DFT results

## TiHfO4 [Pmma, orthorhombic]
TPSS results
remark: doubtful: it includes the strain energy of another functional's geometry
enthalpy of formation: -3.13 eV per atom
expt.: TiHfO4 (orthorhombic alpha-PbO2 type, disordered, Pbcn): formation enthalpy -2034 kJ/mol (powder, 298 K, oxide-melt solution calorimetry with tabulated oxide enthalpies)

## Zr6AlSiC4 [P-6m2, hexagonal]
optB88-vdW results
mean density of states in a window of roughly ±0.4 eV centred on EF: 0.292 states/eV per atom